First-principles data

Q: What does GGA-PBEsol give for Ce3In [Pm-3m] (+1.5% biaxial strain in the (110) plane, other dimensions held)?
A: The electronic density of states near the Fermi level (within about 0.2 eV) is 3.333 states/eV per atom, the mean magnitude of the group velocity on the Fermi surface is 1.205 10⁵ m/s, the near-EF spin polarization is 38.57 %, the maximum spin magnetic moment on a single atom is 0.684 μ_B, the strain energy Es is 3.236 meV per atom and the average in-plane stress (tensile positive) is 1.758 GPa.

Q: What does PET-OMat-S (machine-learned potential) give for IrNi2Si6 [P-3m1]?
A: The average volume per atom is 14.1 A^3/atom.

Q: What does r²SCAN give for YFeO3 [Pm-3m]?
A: The electronic density of states near the Fermi level (within about 0.2 eV) is 0.336 states/eV per atom, the near-EF spin polarization is -46.32 % and the maximum spin magnetic moment on a single atom is 3.329 μ_B.

Task: estimate the r²SCAN result for Ir2Pd4Ge2Si [Pm] (remark: doubtful: it includes the strain energy of another functional's geometry).
Answer: heat of formation -0.43 eV atom⁻¹

Q: What does HSEsol give for Na3PS2Se2 [P21]?
A: The calculated energy band gap is 2.42 eV.

Q: What does vdW-DF2 give for NbBiCl [P3m1]?
A: The average volume per atom is 26.7 A^3/atom.

Q: What does GGA-PBE give for ordered AlP0.875As0.125 [R3m] (+1.5% biaxial strain in the (0001) plane)?
A: The orientationally averaged effective hole mass (harmonic average) is 0.416 m0, the strain energy Es is 5.126 meV per atom and the average in-plane stress (tensile positive) is 2.579 GPa.

Task: estimate the Stillinger-Weber (force field) result for HgCdSTe [P3m1].
Answer: incompressibility 51 GPa

Q: What does PBE0@PBE give for CaHBr [P6_3/mmc]?
A: The calculated energy band gap is 5.21 eV.

Task: estimate the PBE+D3(BJ) result for Ga2S2Se [P-3m1] (at 2 GPa).
Answer: electronic density of states near the Fermi level (within about 0.2 eV) 0.412 states/eV per atom

Task: estimate the LDA result for ordered Sc0.5Al0.5N [Pna2_1] (remark: doubtful: it relaxed to a cell whose proportions differ from the given one's by over 8%).
Answer: heat of formation -1.90 eV atom⁻¹

Task: estimate the PBE+SOC result for In2Ge2O7 [Fd-3m].
Answer: average volume per atom 10.9 A^3/atom
Experiment gives In2Ge2O7 (C2/m) a volume of 12.73 Å³/atom (300 K, diffraction).